First-principles data

HfN [P-62m] was studied in PET-OMat-S (machine-learned potential), where its volume equals 13 Å³/atom. Measurements on HfN (Fm-3m) find a volume of 11.53 Å³/atom (diffraction).
Within PET-MAD-S 1.6 (machine-learned potential), δ-Al3Pd2 is found to have a volume of 16 Å³/atom.
Within PBEsol, Ir4CuPd3 [C222] is found to have a volume of 14 Å³/atom.
Within PET-OMat-S (machine-learned potential), monoclinic C8MgSr3 [Cm] is found to have a volume of 18 Å³/atom.
tetragonal AlGaTi [I4_1/amd] was studied in r2SCAN+SOC, where its volume equals 16 Å³/atom.
ScNbGe [I4/mmm] was studied in PET-MAD-S 1.6 (machine-learned potential), where its volume equals 19 Å³/atom.
Within PBEsol, triclinic Cd4HgSeTe4 [P1] is found to have a volume of 33 Å³/atom.
Within SevenNet-0 (machine-learned potential), orthorhombic barium monosilicide [Pnma] is found to have a volume of 32 Å³/atom. In the lab, BaSi (Cmcm) shows a volume of 30.97 Å³/atom (diffraction).
rhombohedral Al3HfScZn [R3m] was studied in PET-OMAD-S (machine-learned potential), where its volume equals 17 Å³/atom.
Within r2SCAN, cubic CoHf12Pt3 [Fm-3] is found to have a volume of 19 Å³/atom.
orthorhombic CrV11 [Cmmm] was studied in SevenNet-l3i5 (machine-learned potential), where its volume equals 13 Å³/atom.
Within PBEsol, rhombohedral titanium aluminide [R-3m] is found to have a volume of 17 Å³/atom.